DFT results

According to DD-RSH-CAM, C2H8Cl2N4Se2Zn in No. 2 has a calculated smallest direct gap of 6.464 eV.

At the hybrid DFT (HSE06) level, SnGe11 in C222 (-0.5% biaxial strain in the (010) plane) shows a calculated smallest direct gap of 0.466 eV.

At the evGW@r²SCAN level, SbAs3Se6 in No. 11 shows a calculated smallest direct gap of 1.152 eV.

According to HSE06@PBE, sodium tellurate(VI) (Na2TeO4) in No. 63 has a calculated smallest direct gap of 4.074 eV.

At the DFT (LDA) level, C14H8S2 in No. 14 (pressure: 8 GPa) shows a calculated smallest direct gap of 1.871 eV.

According to PBE0, Sr3Bi2O8 in No. 166 (using the Sr3V2O8 cell parameters) has a calculated smallest direct gap of 3.727 eV.

According to hybrid DFT (HSE06), BeZn3S2Se2 in No. 160 has a calculated smallest direct gap of 3.052 eV.

According to r²SCAN+D3(BJ), C16H10CdN4O2 in No. 2 has a calculated smallest direct gap of 2.640 eV.

At the GW (G0W0@HSE06) level, Hf2PtSe6 in No. 148 shows a calculated smallest direct gap of 2.090 eV.

According to DFT (LDA), Tl2CdTe2 in No. 11 (remark: doubtful: the gap is so narrow that the bands may be crossed or inverted) has a calculated smallest direct gap of 0.159 eV.

At the DFT (LDA) level, CaPbTi2O6 in No. 99 shows a calculated smallest direct gap of 2.795 eV.

At the DFT (PBEsol) level, a 2D sheet of SnInBiTe4 (+3% uniaxial strain along the shortest lattice vector) shows a calculated smallest direct gap of 0.733 eV.

According to HSE06+D3, mercury(II) sulfide (HgS) in No. 62 has a calculated smallest direct gap of 3.160 eV and a hole mass (harmonic mean over directions) of 0.782 m_e. In the lab, HgS (red HgS, P3121) shows a band gap of 2.1 eV.

At the HLE17 level, SrPb2SnTe3S in No. 6 (+1% uniaxial strain parallel to [100]) shows a calculated smallest direct gap of 1.443 eV.

At the DFT (LDA) level, chalcopyrite copper thiogallate in No. 122 ((110)-plane biaxial strain: -2.4%) shows a calculated smallest direct gap of 1.208 eV. Measurements on unstrained CuGaS2 (chalcopyrite, I-42d) find a band gap of 2.43 eV.

At the DFT (r2SCAN) level, LuSiNO2 in No. 74 shows a calculated smallest direct gap of 2.774 eV.